First-principles data

Within r²SCAN+U, orthorhombic sodium calcium manganese oxide (NaCaMnO₄) in #74 is found to have a total magnetic moment per atom of 0.00 μB/atom.
tetragonal VFeRh intermetallic in #107 was studied in r2SCAN, where its calculated E_gap equals 0.00 eV.
tetragonal samarium zinc germanide (SmZn₂Ge₂) in #139 was studied in PBEsol, where its PBEsol E_g of the non-f bands at the Hubbard-I valence equals 0.0 eV.
orthorhombic TlPbPS₄ in #62 was studied in r2SCAN, where its clamped-ion permittivity ε_∞ computed with the r2SCAN functional equals 6.73.
Within r2SCAN, monoclinic LiCaC₂N in #8 is found to have a density of 2.26 g/cm3 and a crystal binding energy relative to isolated atoms of 5.26 eV/atom.
monoclinic barium molybdenum fluoride (BaMoF₅) in #15 was studied in PBEsol, where its atomic volume equals 19.0 Å^3/atom.
Within r²SCAN+U, monoclinic iron vanadium oxide (Fe₂VO₅) in #15 is found to have a spin polarisation of the current along its most favourable direction of 0.0 %, a max. AM spin splitting of 0.00 eV, an average altermagnetic spin splitting of 0.000 eV and an energy by which the lowest altermagnetic ordering is favored over its best non-AM competitor of -11.9 meV per magnetic atom.
Within r²SCAN+rVV10, monoclinic magnesium indium selenide (Mg₂In₂Se₅) in #5 is found to have a density of 4.46 g/cm3, an E_hull (compound itself excluded from the hull) of 34 meV atom⁻¹ and a crystal binding energy relative to isolated atoms of 3.50 eV/atom.
trigonal nickel manganese iodide (Ni₂MnI₂) in #164 was studied in r²SCAN+rVV10, where its maximum local magnetic moment equals 3.90 μ_B, its magnetization equals 0.00 T and its energy advantage of parallel spin alignment over the best alternative arrangement equals -1 meV per magnetic atom.
Within r2SCAN, Sr2Sb3 in I4/mmm is found to have a total magnetic moment per atom of 0.00 μB/atom.
tetragonal zinc manganese fluoride (ZnMnF₄) in #109 was studied in r²SCAN+U, where its E_form equals -2.77 eV/atom.
When MnSb (P63/mmc) is measured, the saturation moment per atom is 1.75 μB (0 K). Within PBE, hexagonal MnSb is found to have a total magnetic moment per atom of 1.59 μB/atom.
Within r2SCAN, monoclinic LaVOSe₂ in #12 is found to have an E_form of -2.22 eV/atom.
monoclinic TeBr in #12 was studied in HSE06, where its calculated E_gap equals 1.35 eV.
monoclinic strontium hafnium zirconium oxide (Sr₂HfZrO₆) in #14 was studied in PBE, where its atomic volume equals 14.0 Å^3/atom.
Within r2SCAN, tetragonal SrGeB₂O₆ in #103 (ISPIN = 1) is found to have a density of 4.28 g/cm3 and a crystal binding energy relative to isolated atoms of 6.00 eV/atom.
cubic potassium iridium thallium hydride (K₂IrTlH₆) in #225 was studied in HSE06, where its calculated direct band gap equals 2.59 eV.
Within r2SCAN, tetragonal calcium vanadium oxide (Ca₅V₄O₉) in #139 is found to have a density of 4.24 g/cm3, an E_hull (compound itself excluded from the hull) of 81 meV atom⁻¹ and a crystal binding energy relative to isolated atoms of 5.75 eV/atom.
Within r²SCAN+D4, rhombohedral P₂Br₂Cl₅ in #146 is found to have a density of 2.37 g/cm3 and an E_hull (compound itself excluded from the hull) of 39 meV atom⁻¹.
hexagonal barium platinum oxide (BaPtO₃) in #194 was studied in r2SCAN (remark: the crystal is unstable), where its reaction energy for O₂ evolution equals 1.16 eV per molecule.
Within vdW-DF-cx, trigonal barium thorium nitride (Ba₂ThN₂) in #164 is found to have an E_form of -1.07 eV/atom.
Tl6ThI10 in P-1 was studied in HSE06, where its calculated E_gap equals 3.06 eV.
orthorhombic europium germanide (EuGe) in #63 was studied in PBE, where its total magnetic moment per atom equals 3.56 μB/atom.
Within r²SCAN+U, trigonal zinc molybdenum oxide (Zn₂Mo₃O₈) in #156 is found to have a density of 6.27 g/cm3 and an E_hull (compound itself excluded from the hull) of 162 meV atom⁻¹.
tetragonal copper scandium oxide (Cu₂ScO₄) in #131 was studied in r2SCAN, where its atomic volume equals 10.8 Å^3/atom.
Within HSE06+D3, NHCl4 in P-1 is found to have a total magnetic moment per atom of 0.00 μB/atom.
Within HSE06, tetragonal radium strontium hafnium oxide (RaSrHf₂O₆) in #123 is found to have a calculated E_gap of 5.18 eV.
When FeCr2S4 (Fd-3m) is measured, the volume is 17.83 Å³/atom (diffraction). monoclinic iron chromium sulfide (FeCr₂S₄) in #12 was studied in PBE, where its atomic volume equals 14.9 Å^3/atom.
Measurements on MnF3 (C2/c) find a density of 3.701 g/cm³ (monoclinic, VF3 type, powder, 291 K, X-ray diffraction). Within r²SCAN+U, monoclinic manganese fluoride (MnF₃) in #15 is found to have a density of 3.68 g/cm3 and an E_hull (compound itself excluded from the hull) of -93 meV atom⁻¹.
Experiment gives LaCoO3 (perovskite, pseudocubic) a saturation moment per atom of 0.7 μB (10 K, per Co, at 25 kOe in plane; epitaxial film, tensile-strained on SrTiO3/Si(100), SQUID magnetometry). orthorhombic lanthanum cobalt oxide (LaCoO₃) in #62 was studied in r²SCAN+U, where its maximum local magnetic moment equals 2.90 μ_B, its magnetization equals 0.00 T and its energy advantage of parallel spin alignment over the best alternative arrangement equals -68.2 meV per magnetic atom.
tetragonal barium ruthenium phosphide (BaRu₂P₂) in #139 was studied in r2SCAN, where its total magnetic moment per atom equals 0.00 μB/atom.
tetragonal niobium vanadium fluoride (NbVF₆) in #87 was studied in PBE, where its density equals 3.28 g/cm3, its E_hull (compound itself excluded from the hull) equals 44 meV atom⁻¹ and its crystal binding energy relative to isolated atoms equals 5.24 eV/atom.